Crystal	Symmetry	Functional	Average volume per atom [Å3/atom]	experiment
orthorhombic FTl	#57	DFT (PBE)	26.0	volume 21.68 Å³/atom (diffraction)
tetragonal Co$_{2}$F$_{7}$Rb	#141	r2SCAN meta-GGA	13.8	-
BeI2	I-42d	r²SCAN+rVV10	32.0	BeI2 (Ibam): volume 34.29 Å³/atom (diffraction)
rhombohedral C$_{5}$Ta$_{4}$Zr	#166	DFT (PBE)	11.5	-
trigonal CTaW	#156	r2SCAN meta-GGA	13.1	-
orthorhombic AuLaS	#62	r²SCAN+rVV10	25.4	-
trigonal F$_{6}$Li$_{2}$Zr	#162	DFT (PBE)	11.6	volume 11.12 Å³/atom (diffraction)
cubic Be$_{5}$Fe	#216	DFT (PBE)	8.2	-